Computed values

## La₂ScGaO₆ (P2₁/c)
DFT (r2SCAN) results
highest polar longitudinal optical phonon frequency: 655 1/cm

## ZrMn₂ (P6₃/mmc)
DFT (r2SCAN) results
wavenumber shift per unit pressure of the highest-lying mode: 4.7 cm-1/GPa
Grüneisen parameter of the highest-frequency mode: 1.29
lowest Grüneisen parameter among modes from 50 cm-1 upward: 0.7
B_0: 84 GPa
measured: bulk modulus = 150 GPa (powder, high-pressure X-ray diffraction)

## BaSrZnS₃ (Pnma)
r2SCAN+rVV10 and r2SCAN results
mean LO phonon frequency ω_LO: 34 meV

## CuCo₄GaS₈ (F4̄3m)
DFT (r2SCAN) results
volume: 15.5 Å3/atom